DFT results

formula & space group & theory & result & measured \\
\hline
BiCFN2 & Pmmm & HSE & computed direct band gap 2.16 eV; theoretical density 4.70 g cm⁻³; energy relative to competing phases 275 meV atom⁻¹ & - \\
Li7Ag2As3 & Imm2 & HSE & computed direct band gap 1.15 eV; theoretical density 4.51 g cm⁻³; energy relative to competing phases 24 meV atom⁻¹ & - \\
CsP5 & Imm2 & HSE & computed direct band gap 2.66 eV & - \\
Cs4P3Ta & Immm & r2SCAN+rVV10 & computed direct band gap 0.46 eV & - \\
2,4,6-trichloro-1,3,5-triazine & C2/c & HSE06+D3 & computed direct band gap 5.46 eV; theoretical density 1.95 g cm⁻³; energy relative to competing phases 113 meV atom⁻¹ & - \\
KB2F7 & C2 & HSE & computed direct band gap 10.94 eV & - \\
lanthanum arsenate & I41/a & HSE & computed direct band gap 6.28 eV & - \\
LaOI & P4/nmm & HSE & computed direct band gap 4.64 eV; computed E_gap with SO coupling 4.28 eV & band gap = 4.82 eV (powder, diffuse reflectance), optical gap = 4.82 eV (powder, diffuse reflectance edge) \\
Ag11Sb5Si6Te22 & C2 & HSE & computed direct band gap 0.70 eV & - \\
Cu2MgGeSe4 & Pc & HSE & computed direct band gap 1.36 eV & - \\
CaGeO5Ti & Cc & r²SCAN & computed direct band gap 3.44 eV & - \\
As2Li2O4Th3 & I4/mmm & HSE & computed direct band gap 1.53 eV & - \\